DFT results

α-V2O5 in Pmmn, -1% biaxial strain in the (001) plane
functional: r²SCAN
remark: without LO-TO splitting
highest-frequency Γ mode without LO–TO splitting: 1065 cm-1
measured: unstrained V2O5 (Pmmn): highest zone-centre phonon = 992 cm⁻¹ (Raman spectroscopy)

NbMoN in P4/nmm, -2% biaxial strain in the (001) plane
functional: r²SCAN
remark: without LO-TO splitting
highest-frequency Γ mode without LO–TO splitting: 566 cm-1

In3Ga3As2P4 in Pmm2
functional: GGA-PBEsol
remark: without LO-TO splitting
highest-frequency Γ mode without LO–TO splitting: 348 cm-1

SnWO5 in Amm2
functional: DFT-LDA
remark: without LO-TO splitting
highest-frequency Γ mode without LO–TO splitting: 932 cm-1

LiNi2P2 in I4/mmm, +4.5% biaxial strain in the (001) plane
functional: SG4
remark: without LO-TO splitting
highest-frequency Γ mode without LO–TO splitting: 460 cm-1

Mg6SO3Se2 in P1, +3% biaxial strain in the (100) plane
functional: r²SCAN
remark: without LO-TO splitting
highest-frequency Γ mode without LO–TO splitting: 522 cm-1

TiMnRhPb in F-43m
functional: vdW-DF3-opt1
remark: without LO-TO splitting
highest-frequency Γ mode without LO–TO splitting: 218 cm-1

NaBiTi2O6 in R3
functional: r²SCAN
remark: without LO-TO splitting
highest-frequency Γ mode without LO–TO splitting: 817 cm-1

Ga2Al3As3Sb2 in Imm2
functional: GGA-PBEsol
remark: without LO-TO splitting
highest-frequency Γ mode without LO–TO splitting: 361 cm-1

Mg3Mn3Se4Te2 in P3m1
functional: r²SCAN
remark: not the ground state; without LO-TO splitting
highest-frequency Γ mode without LO–TO splitting: 308 cm-1

CsGaSe2 in C2/c, at 0.5 GPa
functional: r²SCAN
remark: without LO-TO splitting
highest-frequency Γ mode without LO–TO splitting: 290 cm-1

Ac4N2Te3 in C2/m
functional: HSE
remark: without LO-TO splitting
highest-frequency Γ mode without LO–TO splitting: 541 cm-1

Co3CuAl2 in P4mm, +1.5% biaxial strain in the (001) plane
functional: GGA-PBEsol
remark: without LO-TO splitting
highest-frequency Γ mode without LO–TO splitting: 346 cm-1

HfOsCoGa in F-43m
functional: PET-OMat-S (machine-learned potential)
remark: without LO-TO splitting
highest-frequency Γ mode without LO–TO splitting: 193 cm-1

BaCa2As2 in P-3m1
functional: r²SCAN
remark: without LO-TO splitting
highest-frequency Γ mode without LO–TO splitting: 208 cm-1

BaPdPbSi2 in I4mm, on the lattice of BaPdGeSi2
functional: GGA-PBEsol
remark: without LO-TO splitting
highest-frequency Γ mode without LO–TO splitting: 352 cm-1

Pt2Mo-type MoNi2 in Immm, -4.5% biaxial strain in the (001) plane, other dimensions held
functional: GGA-PBEsol
remark: without LO-TO splitting
highest-frequency Γ mode without LO–TO splitting: 322 cm-1

Ga4Pb in I4/m, on the lattice of Al4Pb
functional: r²SCAN
remark: without LO-TO splitting
highest-frequency Γ mode without LO–TO splitting: 154 cm-1

MoCo2 in Immm, +1% biaxial strain in the (001) plane
functional: GGA-PBEsol
remark: without LO-TO splitting
highest-frequency Γ mode without LO–TO splitting: 242 cm-1

CdI2-type nickel dioxide
functional: r²SCAN+D3(BJ)
remark: without LO-TO splitting
highest-frequency Γ mode without LO–TO splitting: 683 cm-1

AgAl4 in R-3m, +2% uniaxial strain along [11-20], other dimensions held
functional: PET-OMAD-S (machine-learned potential)
remark: without LO-TO splitting
highest-frequency Γ mode without LO–TO splitting: 313 cm-1

MgSiO3 in Ibam, +1.12% shear strain between [001] and [010]
functional: GGA-PBEsol
remark: without LO-TO splitting
highest-frequency Γ mode without LO–TO splitting: 1093 cm-1
measured: unstrained MgSiO3 (R-3): highest zone-centre phonon = 802 cm⁻¹ (powder, 293 K, Raman spectroscopy)

KLaTe2 in R-3m
functional: GGA-PBEsol
remark: without LO-TO splitting
highest-frequency Γ mode without LO–TO splitting: 146 cm-1

Cd2STe in Pmn21, at 0.5 GPa
functional: HSE
remark: without LO-TO splitting
highest-frequency Γ mode without LO–TO splitting: 271 cm-1

NiCuAl2 in Fm-3m
functional: EAM (force field)
remark: without LO-TO splitting
highest-frequency Γ mode without LO–TO splitting: 257 cm-1

Cu4P in I4/m
functional: SOGGA
remark: without LO-TO splitting
highest-frequency Γ mode without LO–TO splitting: 237 cm-1

SnGe in P-3m1, at 1 GPa
functional: MACE-MPA-0 (machine-learned potential)
remark: without LO-TO splitting
highest-frequency Γ mode without LO–TO splitting: 225 cm-1

Cu2ZnSiSe2Te2 in Fmm2, -1% uniaxial strain along [001]
functional: PET-OMAD-S (machine-learned potential)
remark: without LO-TO splitting
highest-frequency Γ mode without LO–TO splitting: 363 cm-1

InGaAl2P4 in P-42m, +2.4% uniaxial strain along [001], other dimensions held
functional: GFN1-xTB (tight binding)
remark: without LO-TO splitting
highest-frequency Γ mode without LO–TO splitting: 351 cm-1

fluorine (F) in C2/m, at 3 GPa
functional: PBEsol+D3(BJ)
remark: without LO-TO splitting
highest-frequency Γ mode without LO–TO splitting: 928 cm-1

TaRhIr2 in P4/mmm
functional: DFT-LDA
remark: without LO-TO splitting
highest-frequency Γ mode without LO–TO splitting: 219 cm-1

CdHg2Zn2O5 in R3m
functional: GGA-PBEsol
remark: without LO-TO splitting
highest-frequency Γ mode without LO–TO splitting: 560 cm-1